According to r2SCAN meta-GGA, Pd2Cu (space group Pnma) has a magnetic moment per atom of 0.00 μ_B/atom. At the r²SCAN+rVV10 level, Zr2SnO6 (space group P-1) shows a magnetic moment per atom of 0.00 μ_B/atom. At the r2SCAN meta-GGA level, Fe3CoIr2 (space group P-3m1) shows a magnetic moment per atom of 2.25 μ_B/atom. According to r²SCAN+rVV10, AuInMoS4 (space group P-1) has a magnetic moment per atom of 0.00 μ_B/atom. At the r²SCAN+U level, NiGaO3 (space group Imma) shows a magnetic moment per atom of 0.20 μ_B/atom. At the r²SCAN+rVV10 level, W4Sb2Se11 (space group P1) shows a magnetic moment per atom of 0.00 μ_B/atom. At the r2SCAN meta-GGA level, NiRhSe4 (space group P21/c) shows a magnetic moment per atom of 0.00 μ_B/atom. At the r²SCAN+rVV10 level, CuSnP (space group P-3m1) shows a magnetic moment per atom of 0.00 μ_B/atom. According to r²SCAN+rVV10, RhVTe2 (space group P-3m1) has a magnetic moment per atom of 0.00 μ_B/atom. According to r2SCAN meta-GGA, PdRuO2 (space group P2_1/m) has a magnetic moment per atom of 0.00 μ_B/atom. According to r2SCAN meta-GGA, ErMnSi (space group P4/nmm) (remark: 4f moments left out) has a magnetic moment per atom of 0.00 μ_B/atom. At the r2SCAN meta-GGA level, ThZr3Pt4 (space group Pmm2) shows a magnetic moment per atom of 0.00 μ_B/atom. At the r2SCAN meta-GGA level, Re2Si (space group C2/m) shows a magnetic moment per atom of 0.00 μ_B/atom. At the r2SCAN meta-GGA level, SrCaLu2O5 (space group Pbam) shows a magnetic moment per atom of 0.00 μ_B/atom. At the r2SCAN meta-GGA level, InGe3N5 (space group Cc) shows a magnetic moment per atom of 0.00 μ_B/atom. According to r2SCAN meta-GGA, MnIr3Ga2 (space group P-3m1) has a magnetic moment per atom of 0.00 μ_B/atom. According to r2SCAN meta-GGA, Mg2MnAl2 (space group I4/mmm) has a magnetic moment per atom of 0.67 μ_B/atom. At the r²SCAN+rVV10 level, Ti2Ni3As4 (space group C2/m) shows a magnetic moment per atom of 0.00 μ_B/atom. At the r2SCAN meta-GGA level, Ba4CuInBi4 (space group Pmmm) shows a magnetic moment per atom of 0.00 μ_B/atom. According to r2SCAN meta-GGA, NbMn3Ru5 (space group R3) has a magnetic moment per atom of 0.39 μ_B/atom. At the r²SCAN+U level, MnSO3 (space group R-3) shows a magnetic moment per atom of 0.00 μ_B/atom. At the r2SCAN meta-GGA level, Mg2As2O7 (space group Fd-3m) shows a magnetic moment per atom of 0.00 μ_B/atom. At the r2SCAN meta-GGA level, TmY3Se3S3 (space group I2_13) (remark: 4f moments left out) shows a magnetic moment per atom of 0.00 μ_B/atom. At the r2SCAN meta-GGA level, Fe20Be20AlSi19 (space group P4) shows a magnetic moment per atom of 0.00 μ_B/atom. According to r2SCAN meta-GGA, Mn3InC (space group Pm-3m) (remark: the magnetic order is undecided) has a magnetic moment per atom of 0.00 μ_B/atom. At the r2SCAN meta-GGA level, SrCoSb2S5 (space group C2/c) shows a magnetic moment per atom of 0.00 μ_B/atom. According to r2SCAN meta-GGA, TiPt3 (space group P6_3/mmc) has a magnetic moment per atom of 0.00 μ_B/atom. According to r2SCAN meta-GGA, C1b MnAuSn has a magnetic moment per atom of 1.40 μ_B/atom. As measured, it has a saturation moment per atom of 1.267 μB (saturation magnetisation). At the r2SCAN meta-GGA level, Bi2O3 (bismuth oxide) (space group Fdd2) shows a magnetic moment per atom of 0.00 μ_B/atom. At the r²SCAN+U level, IrMoO6 (space group Pn-3) shows a magnetic moment per atom of 0.00 μ_B/atom. At the r2SCAN meta-GGA level, TiAu6 (space group R-3) shows a magnetic moment per atom of 0.00 μ_B/atom. According to r2SCAN meta-GGA, KNa4PI2 (space group R-3m) has a magnetic moment per atom of 0.00 μ_B/atom.